{"compound": "KNa2P", "space_group": "Pmmn", "system": "neutral P interstitial, 32-atom cell, from the pure elements", "method": "hybrid DFT (HSE06)", "remark": "doubtful: it includes the strain energy of another functional's geometry", "formation enthalpy [eV]": 0.4}
{"compound": "NbVC", "space_group": "Pnma, no. 62", "method": "SevenNet-l3i5 (machine-learned potential)", "Voigt–Reuss–Hill shear modulus [GPa]": 68.91, "modulus of elasticity (Hill average) [GPa]": 184.7, "Poisson's ratio (Voigt–Reuss–Hill average)": 0.340, "isotropic aggregate VP [km/s]": 6.452, "transverse acoustic velocity vT in polycrystalline form [km/s]": 3.178, "θD from elastic constants [K]": 456.0}
{"compound": "ramsdellite titanium dioxide", "system": "Ge atom occupying an O lattice site (GeO) (site 2 of 2), 1-in-16 replacement", "method": "rMS-RPBEl", "total magnetic moment per cell [μB]": 2, "largest atomic spin magnetic moment [μB]": 0.410}
{"compound": "MgBi₂F₁₂", "space_group": "P1̄, no. 2", "method": "rVV10", "mean atomic volume [Å^3/atom]": 14}
{"compound": "CuZnTe2", "space_group": "P3m1", "system": "(11-20) surface, 8.3 Å film", "method": "hybrid DFT (HSE06)", "calculated VBM–CBM gap [eV]": 0.0}
{"compound": "ordered Mg₀.₂₅Hg₀.₂₅Zn₀.₅S", "space_group": "I4̄2m, no. 121", "method": "optB88-vdW", "calculated largest energy gap near the Fermi level [eV]": 1.764, "calculated energy gap between occupied and unoccupied states [eV]": 1.764}
{"compound": "Sc₄TiO₄Se₄", "space_group": "C2/m, no. 12", "system": "(001) slab, slab thickness = 16.2 Å", "method": "DFT (r2SCAN)", "calculated VBM–CBM gap [eV]": 0.0}
{"compound": "Ti₄Co₇Ge₆", "space_group": "Im3̄m, no. 229", "system": "Ga atom occupying a Ge lattice site (GaGe), 1-in-12 replacement", "method": "HISS", "mean density of states in a window of roughly ±0.4 eV centred on EF [states/eV per atom]": 0.550}
{"compound": "ordered HgS₀.₂₅Se₀.₅Te₀.₂₅", "space_group": "P1, no. 1", "system": "In atom occupying a Hg lattice site (InHg) (next to 1 S, 1 Se and 2 Te), 1-in-16 replacement", "method": "hybrid DFT (HSE06)", "calculated energy gap between occupied and unoccupied states [eV]": 0.000}
{"compound": "Ca₄AsBiO", "space_group": "I4mm, no. 107", "system": "F atom occupying an O lattice site (FO), 1-in-5 replacement", "method": "hybrid DFT (HSE06)", "calculated largest energy gap near the Fermi level [eV]": 1.734, "calculated energy gap between occupied and unoccupied states [eV]": 0.000}
{"compound": "manganese aluminum (MnAl)", "space_group": "P4/mmm, no. 123", "system": "Ni atom occupying a Mn lattice site (NiMn), dopant: Ni, 6.25%", "method": "DFT (r2SCAN)", "mean density of states in a window of roughly ±0.4 eV centred on EF [states/eV per atom]": 0.509, "spin polarisation of the electronic states near the Fermi level [%]": -39.90, "total magnetic moment per cell [μB]": 38.08, "largest atomic spin magnetic moment [μB]": 2.722}
{"compound": "PtCu₂Ag₃", "space_group": "Cm, no. 8", "method": "BEEF-vdW", "mean density of states in a window of roughly ±0.4 eV centred on EF [states/eV per atom]": 0.318}
{"compound": "Al₂Si₂S₅O", "space_group": "Cm, no. 8", "method": "DFT (r2SCAN)", "mean atomic volume [Å^3/atom]": 18}
{"compound": "K₂CaSn₂S₄", "space_group": "C2/m, no. 12", "system": "(010) slab, slab thickness = 8.1 Å", "method": "DFT-PBEsol", "calculated direct gap Eg,dir [eV]": 1.287}
{"compound": "Ba₃In₂As₄", "space_group": "C2/m, no. 12", "system": "(110) slab, slab thickness = 12.5 Å", "method": "DFT (r2SCAN)", "conduction band minimum below the vacuum level [eV]": 2.8}
{"compound": "BiAlO₃", "space_group": "Pnma, no. 62", "system": "(100) slab, slab thickness = 8.1 Å", "method": "DFT (r2SCAN)", "E_vac − E_VBM [eV]": 5.8}
{"compound": "Ba₂AuCu", "space_group": "Amm2, no. 38", "system": "(110) slab, slab thickness = 9.7 Å", "method": "PET-OMat-S (machine-learned potential)", "E_surf [J m⁻²]": 0.3}
{"compound": "stishovite (SiO2)", "space_group": "P42/mnm", "system": "Na substituting for Si, 1 in 16", "method": "hybrid DFT (HSE06)", "calculated largest energy gap near the Fermi level [eV]": 6.238, "total magnetic moment per cell [μB]": 3, "largest atomic spin magnetic moment [μB]": 0.354, "experimental value": "undoped SiO2 (P42/mnm): optical gap 8.75 eV (single crystal, 290 K, optical absorption threshold)"}
{"compound": "Pb₃SnSe₄", "space_group": "I4/mmm, no. 139", "system": "(100) slab, slab thickness = 6.1 Å", "method": "HISS", "calculated VBM–CBM gap [eV]": 1.8}
{"compound": "WMoCrC3", "space_group": "P3m1", "system": "(11-20) surface, 8.5 Å film", "method": "r2SCAN+rVV10", "mean density of states in a window of roughly ±0.2 eV centred on EF [states/eV per atom]": 0.478}
{"compound": "MgY₅Sc₄", "space_group": "P4/mmm, no. 123", "system": "(110) slab, slab thickness = 4.9 Å", "method": "hybrid DFT (HSE06)", "calculated VBM–CBM gap [eV]": 0.0}
{"compound": "Au₂Cu₃In", "space_group": "P6̄2m, no. 189", "method": "optPBE-vdW", "remark": "doubtful: it includes the strain energy of another functional's geometry", "ΔHf [eV/atom]": 0.0}
{"compound": "Ti₄Co₂Al₅", "space_group": "P2/m, no. 10", "method": "hybrid DFT (HSE06)", "mean atomic volume [Å^3/atom]": 15}
{"compound": "strontium hexafluorogermanate (SrGeF₆)", "space_group": "Fm3̄m, no. 225", "method": "DFT (r2SCAN)", "me* [m_e]": 0.64}
{"compound": "Sn₃GeRuP₄", "space_group": "P1, no. 1", "method": "MS-PBEl", "remark": "doubtful", "me* [m_e]": 0.24}
{"compound": "MnPtGe", "space_group": "P-6m2", "system": "(11-20) surface, 10.6 Å film", "method": "MS-B86bl", "remark": "doubtful: it includes the strain energy of another functional's geometry", "E_surf [J m⁻²]": 1.3}
{"compound": "Sr4Bi2Sb", "space_group": "I-42d", "system": "neutral Sr interstitial, 28-atom cell", "method": "DFT (r2SCAN)", "maximum displacement of a host atom from its unrelaxed position [Å]": 0.412}
{"compound": "CsSnSb", "space_group": "C2/m, no. 12", "method": "DFT (r2SCAN)", "lattice parameter a [Å]": 15.06, "unit cell dimension b [Å]": 4.444, "c [Å]": 8.708, "ρ [g/cm³]": 4.925, "mean nearest-neighbour (NN) spacing [Å]": 3.272, "interaxial angle β in the conventional cell [°]": 120.2}
{"compound": "NaScGe₂O₆ pyroxene", "system": "(001) slab, slab thickness = 5.3 Å", "method": "HISS", "conduction band minimum below the vacuum level [eV]": 2.9}
{"compound": "Ti₂NbZn₃", "space_group": "P4/mmm, no. 123", "method": "DFT (LDA)", "mean density of states in a window of roughly ±0.4 eV centred on EF [states/eV per atom]": 0.882}
{"compound": "Yb2SnGe2", "space_group": "P4/mbm", "system": "Zn substituting for Ge, 1 in 12", "method": "HISS", "remark": "doubtful", "mean density of states in a window of roughly ±0.4 eV centred on EF [states/eV per atom]": 0.312}
{"compound": "RuCoGa₂", "space_group": "Fm3̄m, no. 225", "system": "(110) slab, slab thickness = 6.2 Å", "method": "hybrid DFT (HSE06)", "calculated VBM–CBM gap [eV]": 0.0}